First-principles data

Experiment gives SiAs (C2/m) a band gap of 1.45 eV (powder, diffuse reflectance). DD-PBE0 gives monoclinic silicon arsenide [C2/m, monoclinic] a calculated bandgap energy of 1.41 eV.
DFT (PBEsol) predicts that ordered Mg0.2Hg0.4Zn0.4Se [I-4m2, tetragonal] has a bulk modulus of 55 GPa.
DFT (PBEsol) predicts that Ni2AuSn2 [P3m1, trigonal] (P = 9 GPa) has a lowest optical phonon frequency at Γ (imaginary shown as negative) of 82.34 cm-1.
PBEsol+DMFT gives LiFeF4 [Cmmm] (-0.8% uniaxial strain along [100]) a largest paramagnetic-state d-shell local moment at long times of 4.807 μ_B and a maximum equal-time d-shell moment of 4.825 μ_B.
DFT (PBEsol) predicts that Li2LaAlO4 [I-42m, tetragonal] has a V/N of 11.1 A^3/atom.
MACE-MPA-0 (machine-learned potential) predicts that BaPdO3 [P6_3mc, hexagonal] (remark: without LO-TO splitting) has a highest Γ-point phonon frequency of 553 cm-1.
PET-OMat-S (machine-learned potential) predicts that Ti2MoAl [P4/mmm, tetragonal] has a single-crystal elastic constant C44 of 53.88 GPa, a ν_VRH of 0.309, an aggregate compressional wave velocity VP of 6.068 km s⁻¹, an isotropic aggregate VS of 3.188 km s⁻¹ and a Debye temperature ΘD from the average sound velocity of 419.4 K.
PET-OMat-S+D3(BJ) (machine-learned potential) predicts that Be3Zn5S5Se3 [P3m1, trigonal] has a bulk modulus of 76 GPa.
PET-MAD-S 1.6 (machine-learned potential) gives PbSi3CGe3 [Pmm2, orthorhombic] ((100) in-plane biaxial strain of +3.6%) a V/N of 21.5 A^3/atom.
r2SCAN meta-GGA gives ordered Sc0.25Al0.75N [R3m, rhombohedral] ((0001) in-plane biaxial strain of +1.5%, no out-of-plane cell relaxation) a lowest optical phonon frequency at Γ (imaginary shown as negative) of 106.3 cm-1, a mean electronic dielectric constant ε∞ of 4.946, a static refractive index n(0) averaged over directions of 2.224 and an optical birefringence (extraordinary minus ordinary) of -0.058.
HSEsol predicts that Zr2ScAl9 [P-3m1] has a DOS within ~0.4 eV of EF of 0.296 states/eV per atom.
r²SCAN+rVV10 predicts that Mo4Pt3Rh [Cmm2, orthorhombic] has a DOS within ~0.2 eV of EF of 0.515 states/eV per atom.
HSE06 hybrid DFT gives Sr2AlO3H [I4mm, tetragonal] ((110) in-plane biaxial strain of +3%, no out-of-plane cell relaxation) a calculated bandgap energy of 5.20 eV.
DFT (PBEsol) gives NaGeNO [Pmmn, orthorhombic] a CBM effective mass of 0.23 m0.
DFT-LDA gives Zn2OCl2 [P-3m1] a CBM effective mass of 0.29 m0.
DD-r²SCANH+SOC gives SrSn3O4 [P-62c, hexagonal] a calculated bandgap energy of 2.93 eV.